1. MgLaScO4 (I4mm): LDA atomic volume 11.9 Å³/atom
2. TiNi2Sn (Fm-3m): LAK atomic volume 14.6 Å³/atom; vs measured: volume = 14.11 Å³/atom (diffraction)
3. ordered Sc₀.₂₅Al₀.₇₅N (P4̄3m): PET-MAD-S 1.6 (machine-learned potential) atomic volume 11.4 Å³/atom
4. Nb₆CP₅ (P2/m): revPBE atomic volume 15.8 Å³/atom
5. ordered W₀.₅Mo₀.₅S₃ (P4/mmm), 4 GPa: PBEsol atomic volume 24.0 Å³/atom
6. ordered Mg₃Sb₁.₅As₀.₅ (R3̄m), 4 GPa: TPSS atomic volume 25.8 Å³/atom
7. ordered Sn₀.₅Ge₀.₅Te (R3m), (0001) in-plane biaxial strain of -1%: PBEsol atomic volume 28.4 Å³/atom
8. CuVOTe (P4/nmm): PBEsol atomic volume 15.2 Å³/atom
9. Cr₂WHfN₄ (P3m1), (0001) in-plane biaxial strain of -3%: PBEsol (remark: doubtful) atomic volume 8.9 Å³/atom
10. Hf₅CN₄ (R3̄m), (0001) in-plane biaxial strain of +1.5%: MACE-MPA-0 (machine-learned potential) atomic volume 12.0 Å³/atom
11. ScIn₂GaO₆ (R3), (0001) in-plane biaxial strain of -0.75%: MACE-MPA-0 (machine-learned potential) atomic volume 12.0 Å³/atom
12. Fe₂Co₃Pt₃ (P4̄m2): PBE atomic volume 13.1 Å³/atom
13. 4H-GeC (P63mc), +2% biaxial strain in the (0001) plane: PBEsol atomic volume 12.3 Å³/atom
14. MnCoAl₂ (P4/mmm): LDA atomic volume 11.5 Å³/atom
15. Nb2S5 (I4/mmm): AM05 atomic volume 33.6 Å³/atom
16. B2 ScPt (Pm-3m): PBEsol atomic volume 17.4 Å³/atom; vs measured: volume = 17.45 Å³/atom (diffraction)
17. SrAg₄PbO₄ (C2), (010) in-plane biaxial strain of +3%: MACE-MPA-0 (machine-learned potential) atomic volume 19.4 Å³/atom
18. MnNi₃ (Pm3̄m), (110) in-plane biaxial strain of -0.8%: MACE-MPA-0 (machine-learned potential) atomic volume 11.3 Å³/atom; vs measured: unstrained MnNi3 (Pm-3m): volume = 11.60 Å³/atom (diffraction)
19. YSc₃InN₅ (R3m), (0001) in-plane biaxial strain of +1.2%: PBEsol atomic volume 12.3 Å³/atom
20. NaAg3I4 (P-43m), +1.5% biaxial strain in the (001) plane: PET-MAD-S 1.6 (machine-learned potential) atomic volume 37.4 Å³/atom
21. Sr2PbSnO6 (C2/m), +4.5% biaxial strain in the (001) plane: CHGNet 0.3.0+D3(BJ) (machine-learned potential) atomic volume 15.0 Å³/atom
22. HfTa₂MoC₄ (R3m), uniaxially strained by -3% along [11̄00]: MACE-MPA-0 (machine-learned potential) atomic volume 11.1 Å³/atom
23. SrSnNbTiO₆ (F4̄3m), 5 GPa: CHGNet 0.3.0 (machine-learned potential) atomic volume 12.7 Å³/atom
24. CuAu-ordered GaAs₀.₅P₀.₅: RPBE atomic volume 23.2 Å³/atom
25. PtGeAs (F-43m): LDA atomic volume 18.0 Å³/atom
26. Nb₃C₂ (P6₃/mmc): PBE atomic volume 13.6 Å³/atom
27. TlAlPAs (Pmm2): r2SCAN atomic volume 24.9 Å³/atom
28. Cs₄BiTaCl₁₂ (R3̄m), (0001) in-plane biaxial strain of +0.5%: PBE atomic volume 37.6 Å³/atom
29. Zr2Ag (I4/mmm), at 1.5 GPa: rev-vdW-DF2 atomic volume 21.0 Å³/atom; vs measured: Zr2Ag (I4/mmm) at ambient pressure: volume = 21.08 Å³/atom (diffraction)
30. SnTiS₄ (P3̄m1): LDA atomic volume 19.6 Å³/atom
31. ordered Si₀.₁₂₅Ge₀.₈₇₅ (Amm2): PET-OMat-S (machine-learned potential) atomic volume 23.4 Å³/atom
32. Li₃BiS₃ (R3c), 15 GPa: MACE-MPA-0 (machine-learned potential) atomic volume 15.0 Å³/atom